Computed values

Crystal; Symmetry; System; expt.; Method; Remark; Result
Zn3S2Se; P31m, #157; -; -; LDA; -; hole effective mass (harmonic mean over directions) 0.334 m_0
PbAlS2F; P4/mmm, #123; -; -; LDA; -; "Hill-averaged shear modulus GH 64.35 GPa; isotropic Young's modulus in the Voigt–Reuss–Hill (VRH) scheme 158.5 GPa; C11 178.9 GPa; C12 66.61 GPa; C13 46.55 GPa; C33 207.5 GPa"
ω-titanium; -; -; "a = 4.625, c = 2.813 Å (ω, hP2, metastable, decompressed); Ti (phase not stated): density = 4510 kg/m³, or 4.51 g/cm³ (100 K)"; GGA-PBE; -; "a-axis lattice constant 4.573 Å; c-axis length 2.827 Å; calculated density 4.659 g/cm³; mean nearest-neighbor separation 2.702 Å"
BaAg2Ga; R-3m, #166; ε_biax = +1.5% in the (0001) plane; -; PET-MAD-S 1.6 (machine-learned potential); -; "strain energy 4.864 meV/atom; avg. in-plane stress (+ = tension) 1.921 GPa"
Sb2S2Te; I4/mmm, #139; -; -; r²SCAN; -; volume 25.7 Å³/atom
Sr2MgWO6; I4/m; -0.8% uniaxial strain along [001]; -; GGA-PBE; doubtful; hole effective mass (harmonic mean over directions) 1.850 m_0
LiNi6P4; P-6m2; -; -; GGA-PBE; -; N(E) within ~0.4 eV of EF 0.527 states/eV per atom
cubic cesium antimonide; Fm-3m, #225; -; -; LDA; -; me* 0.15 m_0
K2NbBiO6; R3, #146; -; -; MACE-MPA-0 (machine-learned potential); -; "C44 20.01 GPa; Poisson's ratio from the Hill-averaged bulk and shear moduli 0.298; longitudinal wave speed cL in a polycrystal 4.496 km/s; aggregate shear-wave velocity VS 2.412 km/s; elastic Debye temperature θD 312.5 K"
CdZnW2O8; P2, #3; applied [001]–[010] shear of +4.5%; -; GGA-PBE; -; me* 1.66 m_0
La2HfGeO7; Cm; at 5 GPa; -; GGA-PBE; -; "calculated density 7.307 g/cm³; mean nearest-neighbor separation 2.018 Å; La-site bond distance averaged over the first neighbor shell 2.573 Å"
Si3GeO8; R-3; +1.5% biaxial strain in the (0001) plane; -; GGA-PBEsol; -; strain along the (0001) plane normal -1.184 %
Mo4Se5S3; Cm, #8; +1% strain along the [010] axis, no transverse cell relaxation; -; HSE06@PBE; -; calculated band gap 1.32 eV
MgZnO2; Cm; -0.75% biaxial strain in the (001) plane; -; rigid-ion Morse (force field); -; volume 11.8 Å³/atom
Co (cobalt); Fm-3m, #225; -; Co (cubic close-packed (fcc), nanocrystalline, Fm-3m): ordered moment = 1.8 μB (film, 21.6 nm, for Co, 300 K, SQUID magnetometry); r²SCAN; -; "N(E) within ~0.2 eV of EF 0.662 states/eV per atom; mean Fermi velocity ⟨vF⟩ 5.407 10⁵ m/s; electron spin polarization in an energy window around EF -60.77 %; largest on-site spin moment 1.967 Bohr magnetons"
AuBr (gold(I) bromide); I41/amd, #141; under 6 GPa; -; PBE+D3; -; me* 0.12 m_0
Sr2CaTi2O7; I4mm, #107; +0.75% strain applied along the [001] axis; -; GGA-PBE; -; "hole effective mass (harmonic mean over directions) 1.364 m_0; strain energy 0.406 meV/atom; σ (uniaxial, tension positive) 1.519 GPa"
LaMnO3; Pm-3m; -; LaMnO3 (Pnma): volume = 12.24 Å³/atom (diffraction); GGA-PBE; -; volume 11.9 Å³/atom
TiSiO4 (titanium orthosilicate); Cmmm, #65; -; -; SevenNet-l3i5+D3(BJ) (machine-learned potential); without LO-TO splitting; highest Γ-point phonon frequency 816 cm^-1
TiSSe; -; sheet, lattice parameters set to SnSSe values; -; MS2; doubtful; ionization potential (IP) 6.18 eV
Rb2Au2I5Cl; Cm, #8; ε_biax = -2% in the (100) plane; -; GGA-PBEsol; doubtful: the gap is so narrow that the bands may be inverted; me* 0.10 m_0
Ge2Bi2SeTe4; Cm; -; -; GGA-PBEsol; doubtful: the gap is so narrow that the bands may be inverted; hole effective mass (harmonic mean over directions) 0.099 m_0
Mo4BCP2; P-3m1, #164; -; -; GGA-PBE; -; "a-axis lattice constant 3.203 Å; c-axis length 11.54 Å; calculated density 7.586 g/cm³; mean nearest-neighbor separation 2.265 Å"
MoSeTe; P-6m2, #187; -; -; LDA; without LO-TO splitting; highest Γ-point phonon frequency 343 cm^-1
BAs (boron arsenide); P-6m2, #187; -; BAs (F-43m): volume = 13.63 Å³/atom (diffraction); rev-vdW-DF2; -; volume 18.4 Å³/atom
BSb; P-6m2; -; -; LDA; -; volume 21.8 Å³/atom
Pb2ZrTiO6 (PZT 50/50); Fm-3m, #225; under 7.5 GPa; -; PBE+U; -; calculated band gap 2.52 eV
HfZr2Ti2N5; R-3m, #166; +1% strain applied along the [0001] axis; -; RPBE; -; N(E) within ~0.2 eV of EF 0.356 states/eV per atom
ZrGeSi2O8; P3m1, #156; -; -; GGA-PBE; doubtful: it includes the strain energy of another functional's geometry; ΔHf -2.45 eV atom⁻¹
InGa4P4Sb; R3m; +1% uniaxial strain along [0001]; -; PBEsol+D3(BJ); -; calculated band gap 0.00 eV
ScInN2; P4/mmm, #123; -1% strain applied along the [110] axis; -; LDA; doubtful; me* 0.30 m_0
SnAsSe3; -; sheet, uniaxial strain of +1.2% in the sheet plane, transverse to the shortest primitive vector; -; SevenNet-l3i5 (machine-learned potential); -; "strain energy 0.280 meV/atom; uniaxial stress as force per unit width (positive for tension) 0.178 N/m"